Task: estimate the GGA-PBEsol result for rhombohedral Y₄PdAu₂Zn (space group R3̄m).
Answer: volume 21.9 Å³/atom

Q: What does MACE-MPA-0+D3(BJ) (machine-learned potential) give for tetragonal Mg₂CuGaSe₄ (space group I4̄) (at 4 GPa)?
A: The volume is 22.4 Å³/atom.

Q: What does r2SCAN meta-GGA give for Ba3CaLa2N4 (space group Pm) (at 1.5 GPa)?
A: The volume is 25.1 Å³/atom.

Q: What does PET-MAD-S 1.6 (machine-learned potential) give for orthorhombic Au₂SnBi (space group Pmmn)?
A: The volume is 24.2 Å³/atom.

Task: estimate the GGA-PBEsol result for Ba3Nb2TiO9 (space group P-3m1).
Answer: volume 13.2 Å³/atom

Q: What does PET-MAD-S 1.6+D3(BJ) (machine-learned potential) give for rhombohedral C₃H₁₂GaN (space group R3m) (at 4 GPa)?
A: The volume is 7.5 Å³/atom.
As measured, C3H12GaN (R3m) at ambient pressure has a volume of 9.78 Å³/atom (150 K, diffraction).

Task: estimate the r2SCAN meta-GGA result for MoSi2-type Ti2Pd (space group I4/mmm) (+1% uniaxial strain along [001]).
Answer: volume 16.0 Å³/atom
As measured, unstrained Ti2Pd (I4/mmm) has a volume of 16.00 Å³/atom (diffraction).

Q: What does GGA-PBEsol give for tetragonal Hf₄CrN₄ (space group I4/m)?
A: The volume is 11.7 Å³/atom.